Computed values

rhombohedral WS₂, -4.5% biaxial strain in the (0001) plane, other dimensions held
functional: PBE0@PBE
calculated electronic band gap: 1.99 eV
observed: unstrained WS2 (3R, R3m): optical gap = 2.07 eV

magnesium chromium tungsten oxide (Mg₂CrWO₈) (space group #38)
functional: DFT-LDA
calculated electronic band gap: 2.59 eV

Hf₂Ag intermetallic (space group #139), at 1.5 GPa
functional: r²SCAN
calculated electronic band gap: 0.00 eV

S7 Se1 Sn2 Ti2, 2D form
functional: GGA-PBE
calculated electronic band gap: 0.00 eV

lithium tantalum niobium oxide (Li₂TaNbO₆) (space group #148)
functional: r2SCAN+rVV10
calculated electronic band gap: 3.33 eV

lithium zirconium tungsten oxide (Li₂ZrWO₆) (space group #146), -3% biaxial strain in the (0001) plane
functional: GGA-PBE
calculated electronic band gap: 3.15 eV

gallium aluminum arsenide (Ga₂AlAs₃) (space group #156), -2.25% biaxial strain in the (0001) plane
functional: GW (G0W0@PBE)
calculated electronic band gap: 1.62 eV

aluminum indium phosphide (Al₃InP₄) (space group #215)
functional: HSE
calculated electronic band gap: 2.45 eV

rhombohedral Bi
functional: PBE+D3(BJ)
calculated electronic band gap: 0.00 eV
observed: smallest direct gap = 0.01 eV (0 K, L-point gap of a semimetal, indirect band overlap)

Se3 Te1 W1 Zr1 (space group #156)
functional: DFT-LDA
calculated electronic band gap: 0.00 eV

SbF3 (space group Fm-3m)
functional: PW91
calculated electronic band gap: 3.61 eV
observed: SbF3 (Ama2): optical gap = 4.3 eV (UV-vis-NIR absorption edge)

BeZnSe2 (space group P3m1), +4.5% shear strain between [1-100] and [0001]
functional: HSE06@PBE
calculated electronic band gap: 3.31 eV

β-Ge₃N₄ (space group #176), +3% uniaxial strain along [0001]
functional: GGA-PBE
calculated electronic band gap: 1.37 eV

rock-salt ZrS
functional: AM05
calculated electronic band gap: 0.00 eV
observed: band gap = 0 eV (NaCl type, a metal, no gap)

Hf1 O8 Si2 Ti1 (space group #119), -1.2% biaxial strain in the (001) plane
functional: GGA-PBE
calculated electronic band gap: 2.59 eV

Mo2 S3 Se1 (space group #156)
functional: r²SCAN
calculated electronic band gap: 0.80 eV
observed: Mo2 S3 Se1 (alloy, P63/mmc): optical gap = 1.79 eV (1 layer, photoluminescence)

Cu8 O3 S1 (space group #111), +2% uniaxial strain along [110], other dimensions held
functional: GGA-PBEsol
calculated electronic band gap: 0.68 eV

Hg3PbTe4 (space group Cm)
functional: DFT-LDA
calculated electronic band gap: 0.55 eV

1T-HfSe₂
functional: GW (G0W0@LDA)
calculated electronic band gap: 0.80 eV
observed: band gap = 1.13 eV

magnesium gallium aluminum oxide (Mg₂GaAl₃O₈) (space group #12), -2.4% biaxial strain in the (100) plane, other dimensions held
functional: DFT-LDA
calculated electronic band gap: 4.02 eV

MoTa2NbC4 (space group Pmm2), at 5 GPa
functional: GGA-PBEsol
calculated electronic band gap: 0.00 eV

Ge1 O3 Zn2 (space group #8)
functional: HSE06@PBE
calculated electronic band gap: 2.36 eV

Mo1 S5 Se1 W2 (space group #8)
functional: PBE+D3(BJ)
calculated electronic band gap: 0.86 eV

CoRuCu (space group I4mm)
functional: LAK
calculated electronic band gap: 0.00 eV

magnesium zinc oxide (MgZnO₂) (space group #156)
functional: HSE06@PBE
calculated electronic band gap: 3.47 eV
observed: Mg0.5Zn0.5O (alloy): band gap = 4.5 eV (film, metastable solid solution)

Br1 Cu1 Te2, 2D form, on the lattice of CuTe2Cl
functional: PBE+D3(BJ)
calculated electronic band gap: 0.87 eV

S2 Se5 Zn7 (space group #160), +2.25% uniaxial strain along [0001]
functional: DFT-LDA
calculated electronic band gap: 1.11 eV

MoAl₄ intermetallic (space group #71), on the lattice of MoGa4
functional: GGA-PBEsol
calculated electronic band gap: 0.00 eV

O6 Si2 Sn1 (space group #21)
functional: HSE06@PBE
calculated electronic band gap: 5.15 eV

strontium calcium ruthenium oxide (SrCaRu₂O₆) (space group #121), +3% biaxial strain in the (001) plane
functional: DFT-LDA
calculated electronic band gap: 0.00 eV

Ge1 Hf2 O8 Zr1 (space group #38)
functional: GGA-PBEsol
calculated electronic band gap: 2.62 eV

AlGa3Sb4 (space group P3m1)
functional: r2SCAN0
calculated electronic band gap: 1.50 eV